DFT results

Formula	Symmetry	Case	Functional	Calculated E_gap [eV]	expt.
orthorhombic KCN(0 0 1)	Pmmn	slab thickness = 5.3 Å	N12-SX	6.5	-
AuRhAg2	Cmmm	-	DFT (LDA)	0.0	-
Mg6SeSTe4	Cm	-	evGW0@r2SCAN	3.8	-
SnHgCu2S4	I-42m	-	LAK	0.2	band gap 0.9 eV (powder, diffuse reflectance)
Al4FeY	Pmma	-	DFT (LDA)	0.0	-
orthorhombic TiBaO3	-	-	B3LYP	3.9	TiBaO3 (tetragonal, P4mm): band gap 3.2 eV (approximate)
Ga4Ag3PdSr2	P-4m2	-	DFT-PBEsol	0.0	-
Al4InPSb4(1 0 0)	I-4	slab thickness = 9.6 Å	HSEsol	0.9	-
Mo5Ir4Ni	P4/mmm	-	HISS	0.0	-
Al4PAs2Sb(1 0 0)	I-42m	slab thickness = 14.4 Å	DFT-HSE06	0.8	-
SnAsS	P-1	-	DFT-r2SCAN	1.0	-
Ag2InBS4	I-4	(100) surface, 8.3 Å film	HISS	2.6	-
Ga4NP2As(0 1 0)	Cm	slab thickness = 5.6 Å	HSE12	1.6	-
AlCo3Si5(1 0 0)	C2/c	slab thickness = 11.4 Å	DFT-HSE06	0.0	-
Ti3Ca2O8	C2/m	-	DFT-r2SCAN	3.2	-
BiSr2KO5	Immm	-	evGW@r2SCAN	3.9	-
ZnAu2Y3	-	(110)-cut slab, thickness of about 13 Å, with substitution of the outermost Au by Cu	DFT-PBEsol	0.0	-
Mo3Ti(0 1 0)	Cmmm	slab thickness = 9.0 Å	DFT-HSE06	0.0	-
SnNiSb(1 0 0)	Pmn2_1	slab thickness = 10.3 Å	DFT-HSE06	0.0	-
1T-WSe2	P-3m1	-	HISS	0.0	WSe2 (P63/mmc): band gap 1.22 eV (indirect)
Zn3P2O8	P-1	-	vdW-DF-cx	3.5	-
GaPdMg(1 0 0)	Pnma	slab thickness = 11.6 Å	DFT (LDA)	0.0	-
CuYSi	P6_3/mmc	-	DFT-HSE06	0.0	-
VAg2KO4	I-42m	-	LAK	1.8	-